compound & space group & theory & result & experimental value \\
\hline
K2BaAm2O7 & I4/mmm & DFT-r2SCAN & density-of-states mass of conduction electrons 24 m_e; effective DOS N$_c$ (T = 300 K) 2.9e+21 per cm³; separation between the lowest conduction band and the next one of the same spin 0.00 eV; m$_h$* 7.8 m_e; m*$_{DOS}$,h 10 m_e; valence-band effective DOS at 300 K 8.2e+20 per cm³ & - \\
Sr2In2Bi2P & C2/m & r2SCAN+rVV10 & volume 30.6 A^3/atom & - \\
Mg$_3$P$_2$ (magnesium phosphide) & P$\bar{3}$m1, No. 164 & DFT-r2SCAN & electron band mass 0.35 m_e & - \\
TlBe2MoF8 & R-3 & r2SCAN+U & computed bandgap 4.84 eV & - \\
HfP$_2$Se$_6$ & Fdd2, No. 43 & r2SCAN+rVV10 & pressure coefficient of the band gap dE_g/dP -245 meV/GPa; computed band-gap deformation potential dE_g/d ln V 3.09 eV; computed change in the smallest direct energy gap per unit volumetric strain 0.02 eV; bulk modulus of elasticity 12.6 GPa & - \\
Ca3NiGa3Ge2 & P-62m & DFT-r2SCAN & Im ε$_{inter}$ at ħω = 3 eV 14; Im ε$_{inter}$ at ħω = 5 eV 6.0 & - \\
Sm$_5$As$_2$O$_{10}$Cl & C2/m, No. 12 & DFT-r2SCAN & ΔH$_f$ -3.10 eV per atom & - \\
Mn$_2$Ti Laves phase & - & DFT-r2SCAN & shear modulus G 93.1 GPa; Young's modulus 206 GPa; Poisson's ratio 0.11; mass density 6.16 g cm⁻³; bulk modulus of elasticity 87.4 GPa; A$_U$ 0.02 & Young's modulus = 217 GPa (micro-indentation at room temperature) \\